Simulation summary

formula & space group & method & volume [Å³/atom] & experiment \\
\hline
niobium arsenide (NbAs) & #62 & PET-OMAD-S (machine-learned potential) & 17.5 & NbAs (I41md): volume = 17.39 Å³/atom (diffraction) \\